DFT results

Within HSE06, AuInGeSe<sub>2</sub>S<sub>2</sub> [C2, no. 5] (-0.8% uniaxial strain along [100]) is found to have a theoretical lowest direct band-gap energy E<sub>dir</sub> of 1.764 eV, a strain energy per atom of 0.419 meV per atom and a stress along the uniaxial loading direction (positive for tension) of -0.609 GPa.

Within PBEsol, thallium(I) telluride [P-3m1, no. 164] (+3% biaxial strain in the (0001) plane) (remark: doubtful: it relaxed to a cell whose proportions differ from the given one's by over 8%) is found to have a theoretical lowest direct band-gap energy E<sub>dir</sub> of 0.838 eV.

Zn<sub>5</sub>HgSe<sub>3</sub>Te<sub>3</sub> [P3m1, no. 156] (+4.5% shear strain between [11-20] and [1-100]) was studied in B3LYP, where its theoretical lowest direct band-gap energy E<sub>dir</sub> equals 1.326 eV.

Within HSE06, Ba<sub>2</sub>AgLiTe<sub>2</sub>F<sub>2</sub> [P-4m2, no. 115] (+2.25% shear strain between [001] and [100]) is found to have a theoretical lowest direct band-gap energy E<sub>dir</sub> of 2.927 eV, a median energy of optical transitions of 5.828 eV, a strain energy per atom of 1.060 meV per atom and a shear stress σ<sub>s</sub> of 0.598 GPa.

Pb<sub>2</sub>YSbO<sub>6</sub> [Fm-3m, no. 225] (on the lattice of Ba2YSbO6) was studied in GW (G0W0@r2SCAN), where its theoretical lowest direct band-gap energy E<sub>dir</sub> equals 2.866 eV and its median energy of optical transitions equals 6.302 eV.

Within r2SCAN+D3(BJ), ordered ZrS<sub>0.8</sub>Se<sub>1.2</sub> [C2/m, no. 12] is found to have a theoretical lowest direct band-gap energy E<sub>dir</sub> of 0.894 eV.

barium hexafluorosilicate [Fm-3m, no. 225] was studied in RS-DDH, where its theoretical lowest direct band-gap energy E<sub>dir</sub> equals 12.84 eV.

SnSb4Te7 [P-3m1] was studied in TPSSh (remark: doubtful), where its theoretical lowest direct band-gap energy E<sub>dir</sub> equals 0.482 eV.

Within HSE06, cadmium pyroniobate [C2/m, no. 12] (on the lattice of Mg2Nb2O7) is found to have a theoretical lowest direct band-gap energy E<sub>dir</sub> of 4.732 eV.

Within PBEsol, BeZn<sub>3</sub>Se<sub>4</sub> [P-43m, no. 215] is found to have a theoretical lowest direct band-gap energy E<sub>dir</sub> of 1.848 eV.

In experiments on unstrained Li3VO4 (Pmn21), the optical gap is 3.87 eV (single crystal, UV-visible transmission edge). Within sX-LDA, lithium orthovanadate [P2/c, no. 13] (-2% uniaxial strain along [010]) is found to have a theoretical lowest direct band-gap energy E<sub>dir</sub> of 3.903 eV.

Within HSE06, Sn<sub>4</sub>CdS<sub>4</sub>Te [I4/m, no. 87] (on the lattice of Pb4CdS4Te) is found to have a theoretical lowest direct band-gap energy E<sub>dir</sub> of 1.324 eV.

CsHgTlCl<sub>6</sub> [P312, no. 149] was studied in r2SCAN, where its theoretical lowest direct band-gap energy E<sub>dir</sub> equals 2.558 eV.

ordered Al<sub>2</sub>Se<sub>2</sub>Te<sub>0.5</sub>S<sub>0.5</sub> [Pmm2, no. 25] was studied in evGW@r2SCAN, where its theoretical lowest direct band-gap energy E<sub>dir</sub> equals 4.224 eV.

C<sub>4</sub>H<sub>6</sub>O<sub>4</sub> [P2<sub>1</sub>/c, no. 14] was studied in HSE06+D3(BJ), where its theoretical lowest direct band-gap energy E<sub>dir</sub> equals 5.309 eV.

Ga<sub>3</sub>SbSe<sub>2</sub>Te<sub>4</sub> [Pm, no. 6] was studied in Hartree-Fock, where its theoretical lowest direct band-gap energy E<sub>dir</sub> equals 5.889 eV.